Simulation summary

Mo3S3SeTe2 in Cm, monoclinic was studied in PBEsol+SOC, where its calculated bandgap equals 0.7 eV.
Within PET-OMAD-S (machine-learned potential), alpha-AlF3 in R-3c is found to have a cell volume per atom of 11 Å³/atom. In experiments on it, the volume is 10.92 Å³/atom (diffraction).
RbMgBiBr6 in P312 was studied in r²SCAN0, where its calculated lowest direct band-gap energy E_dir equals 5.419 eV.
Within OFR2, Nb4CN3 in Fmm2 is found to have a formation energy per atom of -1.2 eV per atom.
LiBeZrAu in F-43m, cubic was studied in AM05+SOC, where its formation energy per atom equals -0.3 eV per atom.
SrMgAgSn2 in F222, orthorhombic was studied in DFT (r2SCAN), where its mean density of states in a window of roughly ±0.4 eV centred on E_F equals 0.221 states/eV per atom.
Within SCAN+rVV10, strontium dioxide in C2/c, monoclinic (at 5 GPa) (remark: doubtful) is found to have a cell volume per atom of 13 Å³/atom. Experiment gives SrO2 (I4/mmm) at ambient pressure a volume of 13.76 Å³/atom (diffraction).
Within GFN1-xTB (tight binding), InGa5As6 in P31m is found to have a wavenumber of the lowest-lying optical phonon at the Brillouin zone centre (negative if imaginary) of 40.59 cm⁻¹.
Mg3PI3 in Pm, monoclinic was studied in TASK (remark: doubtful), where its electron effective mass equals 0.49 mₑ.
Within SevenNet-l3i5+D3(BJ) (machine-learned potential), CuAu-type copper indium disulfide (+1.5% biaxial strain in the (110) plane) is found to have a cell volume per atom of 21 Å³/atom. Experimentally, unstrained CuInS2 (I-42d) has a volume of 21.04 Å³/atom (diffraction).
Within MACE-MPA-0 (machine-learned potential), Ba3NbSn2O9 in P-3m1 is found to have a cell volume per atom of 15 Å³/atom.
Sr2RuAlO6 in Fm-3m, cubic (+1% biaxial strain in the (001) plane) was studied in hybrid DFT (HSE06) (remark: not the ground state; without LO-TO splitting), where its highest-frequency Γ mode without LO–TO splitting equals 829 cm⁻¹.
Within DFT (r2SCAN), chalcopyrite beryllium silicon nitride in I-42d, tetragonal (+1% biaxial strain in the (110) plane) is found to have a wavenumber of the lowest-lying optical phonon at the Brillouin zone centre (negative if imaginary) of 454.0 cm⁻¹, a mean phonon thermal conductivity κ_ph at a temperature of 300 K of 145.2 W/(m·K), a phonon thermal conductivity perpendicular to the c-axis at room temperature of 136.5 W/(m·K), a κ_L,c(300 K) of 162.7 W/(m·K) and an average κ_L at room temperature (isotopically pure) of 151.3 W/(m·K).
Within DFT (PBEsol), Ca2RhCuGa in Imm2 (at 0.5 GPa) is found to have a mean density of states in a window of roughly ±0.2 eV centred on E_F of 0.509 states/eV per atom.
Within rVV10, CuH4WNS4 in I-4, tetragonal (remark: without LO-TO splitting) is found to have a highest-frequency Γ mode without LO–TO splitting of 3259 cm⁻¹.
Ti2W3C2N3 in P-6m2 was studied in DFT (PBEsol), where its wavenumber of the lowest-lying optical phonon at the Brillouin zone centre (negative if imaginary) equals 75.85 cm⁻¹, its phonon contribution to the basal-plane electrical resistivity at room temperature equals 46.44 μΩ-cm, its EPC constant λ equals 0.494 and its electronic MFP λ_e (T = 300 K) equals 3.254 nm.